First-principles data

Compound & Space group & Theory & Result & experimental value \\
\hline
Hf4VFe5 & P4/mmm & r2SCAN & V–Fe nearest-neighbor distance 2.59 Å; Hf–Fe nearest-neighbor distance 2.70 Å & - \\
orthorhombic lutetium molybdate & - & r2SCAN & electron effective mass along [010] 1.4 m0; me*[001] 1.4 m0; conduction-band effective mass along a 22 m0 & - \\
CuZnSnO4 & Imma & r²SCAN+SOC & mL(Cu) with spins along the a direction 0.028 μB; Cu orbital moment for magnetization along the b axis 0.027 μB & - \\
YPSe2S2 & P-1 & r²SCAN+rVV10 & volume per atom 25 Å³/atom & - \\
Sc8Ru2Au & Imm2 & r2SCAN & ΔHf -0.5 eV atom⁻¹ & - \\
LaGaOS2 & Pbcm & r2SCAN & average La Bader charge 2.03 e; average Ga Bader charge 1.60 e; average O Bader charge -1.34 e; average S Bader charge -1.14 e & - \\
SrSc4Mg5 & P4/mmm & r2SCAN & average Sr Bader charge 1.06 e; average Sc Bader charge 0.86 e; average Mg Bader charge -0.90 e & - \\
SrCeCuTe3 & Cmcm & r²SCAN+rVV10 & EFG Vzz (Sr) -2.81 ×10²¹ V/m²; EFG asymmetry (Sr) 0.35; Sr quadrupolar coupling magnitude 20.7 MHz; position of the highest-frequency peak in the strontium NQR spectrum 3.42 MHz; EFG Vzz (Cu) -0.93 ×10²¹ V/m²; EFG asymmetry (Cu) 0.32 & - \\
Sc6CoCu & I4/mmm & r2SCAN & incompressibility 68 GPa & - \\
In3SbS6 & P21/m & r²SCAN+rVV10 shifted to the HSE06 gap & refractive index at 589 nm for light polarized almost perpendicular to the bc plane 3.17; refractive index (589 nm, 6° from c) 3.31; b-axis refractive index at 589 nm 3.48 & - \\
Ba9Pb3N2 & P-3m1 & r2SCAN & electronic density of states at the Fermi level N(EF) 0.22 per eV per atom & - \\
Sr5Br8Cl2 & P4/n & r²SCAN+rVV10 & dE_g/dP -70.7 meV/GPa; calculated band-gap deformation potential dE_g/d ln V 2.15 eV; bulk modulus under hydrostatic loading 30.4 GPa & - \\
PtAsP & P213 & r2SCAN & ΔHf -0.7 eV atom⁻¹ & - \\
Ba2PtAl & R3m & r²SCAN+rVV10 & bulk modulus under hydrostatic loading 16.0 GPa & - \\
Ag2MgMnO4 & P2/m & HSE06 & calculated Eg 1.7 eV & - \\
Mg3RhPt2 & P4/mmm & r2SCAN & Bader volume averaged over Mg sites 5.0 Å3; Bader volume averaged over Rh sites 24.1 Å3; Bader volume averaged over Pt sites 25.8 Å3 & - \\
Sc4MgIr2Cu & R-3m & r2SCAN & incompressibility 120 GPa & - \\
Ba6RhPdIn & P312 & r2SCAN & absorption cross section per particle volume (C_abs/V) for a small sphere immersed in water, 400 to 700 nm 32 μm²/μm³; absorption cross section per particle volume (C_abs/V) for a small sphere immersed in water, 700 to 1350 nm 9.6 μm²/μm³ & - \\
SrMg5Sn3 & Cmcm & r2SCAN & solar energy absorption of an opaque layer 46 %; visible light transmittance of a 10 nm film 12 %; hyperbolic bandwidth 0.00 eV; mean ε2 over 800–2500 nm (interband only, no Drude term) 7.8 & - \\
Ba2TiO4 (barium orthotitanate) & I4/mmm & r2SCAN & Bader volume averaged over Ba sites 23.0 Å3; Bader volume averaged over Ti sites 6.9 Å3; Bader volume averaged over O sites 13.6 Å3 & - \\
YIrGe & P-62m & r2SCAN & L* 70; a* value 6; CIELAB yellow-blue coordinate b* 1; CIELAB chroma 6 & - \\
GdIrBr6 & C2 & r²SCAN+rVV10 & in-plane hole effective mass m*h,∥ 3.1 m0; hole density-of-states effective mass 3.4 m0; Nv at 300 K 1.5e+20 cm⁻³; VB1–VB2 splitting in the spin channel of the VBM 0.19 eV; energy spacing ΔE between the α- and β-spin valence-band tops 0.03 eV & - \\
BiB3O6 & Pca21 & r²SCAN shifted to the HSE06 gap+SOC & long-wavelength index of refraction 2.04; high-frequency dielectric constant ε∞ 4.18; real part of the complex refractive index at 589 nm 2.09; long-wavelength refractive-index anisotropy 0.033; birefringence at a wavelength of 589 nm 0.040; Abbe number 28 & BiB3O6 (C2): refractive index 1.7585 (single crystal, least principal value); BiB3O6 (monoclinic, C2): electronic permittivity 2.9 (single crystal, along b, 300 K, polarized IR reflectivity) \\
Y12Rh6In & Im-3 & r2SCAN & Y 4d PDOS at EF (states/eV/Y atom) 0.60; Rh 4d PDOS at EF (states/eV/Rh atom) 0.37; In 5s PDOS at EF (states/eV/In atom) 0.013; In 5p PDOS at EF (states/eV/In atom) 1.10 & - \\